Simulation summary

Within DFT-r2SCAN, BaMnPdAs2 [P4/nmm] is found to have a maximum local magnetic moment of 4.13 Bohr magnetons, a net magnetization of 0.00 T, an abs(P(E_F)) of 0.0 % and an energetic preference for ferromagnetism over the lowest-lying alternative ordering of -279 meV per magnetic atom.
VIBr₂ [P1̄] was studied in r²SCAN+U (remark: the magnetic order is undecided), where its maximum local magnetic moment equals 1.91 Bohr magnetons, its net magnetization equals 0.18 T and its energetic preference for ferromagnetism over the lowest-lying alternative ordering equals 0.0 meV per magnetic atom.
Within DFT-r2SCAN, full-Heusler Mn₂VSi is found to have a maximum local magnetic moment of 0.87 Bohr magnetons, a net magnetization of 0.26 T and an abs(P(E_F)) of 100 %.
Na₃Li₅Fe₄O₁₂ [P1] was studied in r²SCAN+U (remark: the magnetic order is undecided), where its maximum local magnetic moment equals 3.28 Bohr magnetons, its net magnetization equals 0.00 T and its energetic preference for ferromagnetism over the lowest-lying alternative ordering equals -17 meV per magnetic atom.
UCoIrAlSi [P4/nmm] was studied in DFT-r2SCAN, where its maximum local magnetic moment equals 2.08 Bohr magnetons, its net magnetization equals 0.00 T, its abs(P(E_F)) equals 0.0 % and its energetic preference for ferromagnetism over the lowest-lying alternative ordering equals -38.1 meV per magnetic atom.
copper(II) metavanadate [Cmmm] was studied in DFT-r2SCAN (remark: the magnetic order is undecided), where its maximum local magnetic moment equals 0.67 Bohr magnetons, its net magnetization equals 0.06 T and its energetic preference for ferromagnetism over the lowest-lying alternative ordering equals 0.0 meV per magnetic atom. Measurements on CuV2O6 (triclinic, P-1) find an ordered moment of 0.72 μB (for Cu, 0 K, powder neutron diffraction with NMR extrapolation).
Within r²SCAN+rVV10, Zr₂TiI₆ [P2₁/m] is found to have a maximum local magnetic moment of 1.51 Bohr magnetons, a net magnetization of 0.00 T and an energetic preference for ferromagnetism over the lowest-lying alternative ordering of -67 meV per magnetic atom.
Within r²SCAN+rVV10, CsVTe2 [C2/m] (remark: the magnetic order is undecided) is found to have a maximum local magnetic moment of 2.03 Bohr magnetons, a net magnetization of 0.00 T and an energetic preference for ferromagnetism over the lowest-lying alternative ordering of -0.4 meV per magnetic atom.
CsMgFeS₃ [Cmcm] was studied in r²SCAN+rVV10, where its maximum local magnetic moment equals 3.46 Bohr magnetons, its net magnetization equals 0.00 T and its energetic preference for ferromagnetism over the lowest-lying alternative ordering equals -222 meV per magnetic atom.
Within DFT-r2SCAN, CeOs4B4 [P42/n] is found to have a maximum local magnetic moment of 0.48 Bohr magnetons, a net magnetization of 0.00 T and an energetic preference for ferromagnetism over the lowest-lying alternative ordering of -9 meV per magnetic atom.
Within DFT-PBE, Li₂La₂Co₁₅ [R3̄m] is found to have a maximum local magnetic moment of 1.65 Bohr magnetons, a net magnetization of 0.99 T, an abs(P(E_F)) of 77 % and an energetic preference for ferromagnetism over the lowest-lying alternative ordering of 184 meV per magnetic atom.
Within r²SCAN+rVV10, CsCrAs [P4/nmm] is found to have a maximum local magnetic moment of 3.36 Bohr magnetons, a net magnetization of 0.00 T, an abs(P(E_F)) of 0.0 % and an energetic preference for ferromagnetism over the lowest-lying alternative ordering of -17.3 meV per magnetic atom.
LaGdCoAlO₆ [P1̄] was studied in r²SCAN+U (remark: the magnetic order is undecided), where its maximum local magnetic moment equals 6.87 Bohr magnetons, its net magnetization equals 0.00 T and its energetic preference for ferromagnetism over the lowest-lying alternative ordering equals 0.0 meV per magnetic atom.
dichromium trisulfide [R3̄c] was studied in DFT-HSE06, where its maximum local magnetic moment equals 2.86 Bohr magnetons, its net magnetization equals 0.82 T and its energetic preference for ferromagnetism over the lowest-lying alternative ordering equals 30 meV per magnetic atom. In the lab, Cr2S3 (β, R-3) shows an ordered moment of 1.82 μB (for Cr, 4.2 K, Cr III site).
Na₂Ba₂Ir₂O₉ [C2/c] was studied in DFT-r2SCAN, where its maximum local magnetic moment equals 0.96 Bohr magnetons, its net magnetization equals 0.00 T and its energetic preference for ferromagnetism over the lowest-lying alternative ordering equals -134 meV per magnetic atom.
Within r²SCAN+rVV10, copper iron diselenide [I4̄2d] is found to have a maximum local magnetic moment of 3.41 Bohr magnetons and a net magnetization of 0.00 T.